We ran DFT-r2SCAN on Y2RuZn (space group P4/mmm) and found that its mean atomic volume is 21 Å³/atom.
When C7HClKNO4 (space group P21/c) is calculated with r²SCAN+rVV10, the mean atomic volume is 13 Å³/atom.
We ran DFT-r2SCAN on Mn6GaAl intermetallic (space group P4/mmm) and found that its mean atomic volume is 14 Å³/atom.
When Cm2Rh3Cu (space group R-3m) is calculated with DFT-r2SCAN, the mean atomic volume is 18 Å³/atom.
When Y3AsS2 (space group Immm) is calculated with DFT-r2SCAN, the mean atomic volume is 22 Å³/atom.
When Ti7Co3 intermetallic (space group P63mc) is calculated with DFT-r2SCAN, the mean atomic volume is 15 Å³/atom.
We ran r²SCAN+rVV10 on C4H10Cl2CuN2O4 (space group C2/c) and found that its mean atomic volume is 10 Å³/atom. Measurements on it find a volume of 10.11 Å³/atom (120 K, diffraction).
When Pd3Ag2Ga8 intermetallic (space group P2/m) is calculated with DFT-r2SCAN, the mean atomic volume is 17 Å³/atom.
We ran DFT-r2SCAN on Sc2MgHfP4 (space group P2/m) and found that its mean atomic volume is 19 Å³/atom.
We ran DFT-r2SCAN on FeRh2Ir2 intermetallic (space group Immm) and found that its mean atomic volume is 14 Å³/atom.
We ran DFT-r2SCAN on CaYAgSn intermetallic (space group F-43m) and found that its mean atomic volume is 26 Å³/atom.
We ran r²SCAN+U+rVV10 on potassium copper chloride (KCu2Cl4) (space group Fddd) and found that its mean atomic volume is 24 Å³/atom.
We ran DFT-r2SCAN on Sc5Co2IrIn2 (space group P4/mbm) and found that its mean atomic volume is 19 Å³/atom.
When Ca6Au3N (space group P21/c) is calculated with DFT-r2SCAN, the mean atomic volume is 26 Å³/atom.
We ran DFT-r2SCAN on La4RuPd2 intermetallic (space group C2/m) and found that its mean atomic volume is 28 Å³/atom.
We ran DFT-r2SCAN on calcium palladium telluride (CaPd3Te) (space group P21/m) and found that its mean atomic volume is 20 Å³/atom.